We ran PBE0@PBE on GaAl2P3 (I-4m2) (-1% biaxial strain in the (100) plane) and found that its calculated lowest direct bandgap is 3.154 eV.
When CsPbClBr2 (P4/mmm) (at 2 GPa) is calculated with HSE06, the calculated lowest direct bandgap is 2.213 eV. In experiments on CsPbClBr2 (alloy, Pnma) at ambient pressure, the band gap is 2.59 eV.
We ran vdW-DF-cx on Rb2Ni3S4 (#69) and found that its calculated lowest direct bandgap is 0.920 eV.
We ran GFN1-xTB (tight binding) on ZrSi2N4 (#9) and found that its calculated lowest direct bandgap is 1.611 eV.
When Ba2SrZr2SnO9 (#156) (-1% equibiaxial strain in (0001)) is calculated with PBE, the calculated lowest direct bandgap is 4.080 eV.
We ran GW (G₀W₀@PBE) on HfSnO4 (Cmmm) (-1.2% uniaxial strain along [001]) and found that its calculated lowest direct bandgap is 4.070 eV.
When WMo3Te8 (Imm2) (at 6 GPa) is calculated with vdW-DF-cx, the calculated lowest direct bandgap is 0.804 eV.
When CsGeClI2 (#123) is calculated with PBEsol, the calculated lowest direct bandgap is 0.227 eV.
When Na2NbPO6 (#155) is calculated with PBE0, the calculated lowest direct bandgap is 4.710 eV.
When YScAl2N4 (#10) (-1.5% biaxial strain in (001), no Poisson relaxation) is calculated with HSEsol, the calculated lowest direct bandgap is 1.553 eV.
When GaAlSb2 (#115) is calculated with RPBE, the calculated lowest direct bandgap is 0.316 eV.
We ran HSE06 on TiSn3S7Se (#156) and found that its calculated lowest direct bandgap is 0.936 eV.
When K2HfCl6 (Fm-3m) is calculated with HSE06@PBE, the calculated lowest direct bandgap is 5.649 eV.
When Sc2InAlN4 (#12) is calculated with PBE, the calculated lowest direct bandgap is 1.851 eV.
When CdHg2Te3 (#5) (uniaxial strain ε = +0.75% along [100]) is calculated with HSE06@PBE, the calculated lowest direct bandgap is 1.010 eV.
We ran HSE06@PBE on LaYAl2O6 (#121) and found that its calculated lowest direct bandgap is 5.422 eV.